First-principles data

Calculations on triclinic FeSb3O6 (space group P-1, triclinic) with r2SCAN+U+rVV10 yield a calculated band gap E_g of 2.2 eV.
With r2SCAN+rVV10, we obtain for tetragonal FeS (space group I-4m2, tetragonal) a calculated band gap E_g of 0.3 eV. When FeS (phase not stated) is measured, the band gap is 0.1 eV.
With HSE06, we obtain for orthorhombic Na2HfS3 (space group Fddd, orthorhombic) a calculated band gap E_g of 3.0 eV.
With HSE06, we obtain for tetragonal BiMnO4 (space group I4_1/amd, tetragonal) a calculated band gap E_g of 2.1 eV.
With r2SCAN+rVV10, we obtain for cubic RbTlGe2Te3 (space group P2_13, cubic) a calculated band gap E_g of 1.4 eV.
With r²SCAN, we obtain for KCN (space group Pmmn) a calculated band gap E_g of 5.7 eV.
Calculations on delta-RbPbI3 with DD-r2SCANH with spin-orbit coupling yield a calculated band gap E_g of 2.0 eV.
With r2SCANh, we obtain for orthorhombic GaAlTe2 (space group Cmc2_1, orthorhombic) a calculated band gap E_g of 2.4 eV.
Calculations on monoclinic CuMgOF2 (space group P2/m, monoclinic) with r²SCAN yield a calculated band gap E_g of 0.7 eV.
Calculations on K12Ti13Te26 (space group R-3) with PBEsol yield a calculated band gap E_g of 0.0 eV.
Calculations on monoclinic InNbO3 (space group P2_1/c, monoclinic) (spin polarization neglected) with r²SCAN yield a calculated band gap E_g of 0.7 eV.
With r²SCAN, we obtain for orthorhombic CrRuAl3 (space group Cmcm, orthorhombic) a calculated band gap E_g of 0.0 eV.
With GW (G0W0 from r2SCAN), we obtain for orthorhombic CHBNF3 (space group Pnma, orthorhombic) a calculated band gap E_g of 12.8 eV.
With HSE06, we obtain for Tl2SiTeO6 (space group P-31c) a calculated band gap E_g of 2.9 eV.
With r²SCAN, we obtain for Cu4In3AlSe8 (space group P1) a calculated band gap E_g of 0.3 eV. Measurements on CuIn0.75Al0.25Se2 (alloy, I-42d) find a band gap of 1.25 eV (film, long-wavelength edge of solar-cell quantum efficiency).
Calculations on orthorhombic Er2TiS5 (space group Pnma, orthorhombic) with r2SCAN+rVV10 (remark: 4f levels left out) yield a calculated band gap E_g of 1.1 eV.